Pb3CdS4 (R-3m) was studied in HSE06 hybrid DFT, where its calculated direct band gap equals 1.091 eV.
Within PBE0@PBE, the (001) surface of KNaTe (Pnma) (9.4 Å film) is found to have a calculated direct band gap of 3.173 eV.
The (11-20) surface of HgCd2S2Se (P3m1) (6.3 Å film) was studied in HSEsol, where its calculated direct band gap equals 2.226 eV.
A nanosheet of InGaSSe (R3m, No. 160) (1-layer slab) was studied in PBE+D3, where its calculated direct band gap equals 1.357 eV.
Within HSE06 hybrid DFT, the magnesium phosphide (0001) surface (P-3m1, No. 164) (13.0-Å-thick slab) is found to have a calculated direct band gap of 2.609 eV. In experiments on bulk Mg3P2 (Ia-3), the band gap is 1.6 eV (approximate value).
ordered Cd0.75Zn0.25O (C2/m, No. 12) was studied in PBE0, where its calculated direct band gap equals 1.682 eV. Measurements on Cd0.75Zn0.25O (alloy, Fm-3m) find an optical gap of 2.8 eV.
Within HSE06@PBE, the (110) surface of CsI (Fm-3m) (8.1 Å film) is found to have a calculated direct band gap of 4.195 eV. When bulk CsI (Pm-3m) is measured, the band gap is 6.1 eV (300 K, Tl-activated scintillator).
Within r2SCAN meta-GGA, the half-Heusler ScNiSb (110) surface (F-43m, No. 216) (10.7-Å-thick slab) (remark: doubtful: the gap is so narrow that the bands may be crossed or inverted) is found to have a calculated direct band gap of 0.108 eV.
the GaAl3P3As (11-20) surface (R3m, No. 160) (3.9-Å-thick slab) was studied in HSE06 hybrid DFT, where its calculated direct band gap equals 2.989 eV.
Within SCC-DFTB+LJ (tight binding), the (10-10) surface of lonsdaleite (carbon) (6.5 Å film with H-terminated surfaces) is found to have a calculated direct band gap of 7.327 eV. When bulk C (Fd-3m) is measured, the smallest direct gap is 7.3 eV (ultraviolet reflectance with Kramers-Kronig analysis).
Within PW91, the (11-20) surface of PbSnSTe (R3m) (8.8 Å film) is found to have a calculated direct band gap of 1.088 eV.
Within DFT-LDA, a nanosheet of epsilon-indium monoselenide (2 ML) is found to have a calculated direct band gap of 0.966 eV. Experimentally, InSe (P-6m2) has an optical gap of 1.9 eV (film, 2 layers, 300 K, photoluminescence).
Within PBE+D3(BJ), the zinc tin nitride (11-20) surface (R3m, No. 160) (6.8-Å-thick slab) is found to have a calculated direct band gap of 0.304 eV.
the barium hydride (001) surface (Pnma, No. 62) (11.6-Å-thick slab) was studied in HSEsol, where its calculated direct band gap equals 3.429 eV.
A nanosheet of stannous oxide (Pmn2_1, No. 31) (1-layer slab) was studied in rev-vdW-DF2, where its calculated direct band gap equals 2.923 eV. In the lab, bulk SnO (P4/nmm) shows a smallest direct gap of 2.27 eV.
Within DFT (PBE), the ordered NbAs0.5P0.5 (010) surface (Pc, No. 7) (14.3-Å-thick slab) (remark: doubtful: the gap is so narrow that the bands may be crossed or inverted) is found to have a calculated direct band gap of 0.171 eV.